tetragonal WNb₂Ge₂ (P4/mbm) was studied in PET-OMat-S (machine-learned potential), where its lowest zone-centre optic mode frequency (negative when imaginary) equals 58.71 cm^-1.
trigonal Bi₂Ga₂S₅ (P-3m1) (at the lattice parameters of Ga₂Bi₂Se₅) was studied in HSE06 hybrid DFT (remark: doubtful), where its calculated direct gap E_g,dir equals 0.483 eV.
MnS (P42/mnm) (at 2.5 GPa) was studied in DFT (PBEsol), where its magnetic moment per atom equals 0.00 μ_B/atom.
Measurements on Fe2O3 (R-3c) find a band gap of 2.1 eV (300 K). Within HLE17, alpha-ferric oxide (R-3c) is found to have a calculated electronic band gap of 0.70 eV.
monoclinic C₄H₁₁NO₂ (P2₁/c) (P = 3 GPa) was studied in CHGNet 0.3.0+D3(BJ) (machine-learned potential) (remark: without LO-TO splitting), where its ω_max(Γ) equals 3392 cm^-1.
Within DFT (PBEsol), tetragonal HgZn₂MgTe₄ (I-4) is found to have a calculated direct gap E_g,dir of 0.907 eV.
When ZrTe (P63/mmc) is measured, the volume is 22.75 Å³/atom (diffraction). NiAs-type zirconium monotelluride (P6₃/mmc) was studied in PET-OMat-S (machine-learned potential), where its cell volume per atom equals 24.1 Å³ per atom.
tetragonal SbSO (I4/mmm) was studied in MACE-MPA-0 (machine-learned potential), where its cell volume per atom equals 17.6 Å³ per atom.
Within HSE06+D3(BJ), tetragonal GaCuSb (I4mm) is found to have a density of states within about 0.2 eV of the Fermi energy of 0.328 states/eV per atom and a mean Fermi velocity ⟨v_F⟩ of 10.47 10⁵ m/s.
Within PET-OMat-S (machine-learned potential), tetragonal In₇Ir₂Ca (I4/mmm) is found to have an E_form of -0.25 eV atom⁻¹.
Within DFT (PBEsol), triclinic AlGaCdSe₂TeS (P1) (at the lattice parameters of MgGaAlSe₂TeS) is found to have a mean nearest-neighbor separation of 2.408 Å and a ⟨d⟩ from the Cd site to its 4 NNs of 2.656 Å.
TiPtS4 (P-3m1) was studied in rev-vdW-DF2, where its E_form equals -0.96 eV atom⁻¹.